Simulation summary

Formula  Symmetry  Functional  Result
CaGe(BO3)2  R-3, #148  a hybrid's calculation of manganese's light (HSE06 ΔSCF on r2SCAN+U's structure, scaled to measurement)  Mn²⁺ emission energy 2.391 eV
RuIn3  P42/mnm, #136  evGW0 from r2SCAN  lowest direct quasiparticle bandgap at the evGW₀ level 0.90 eV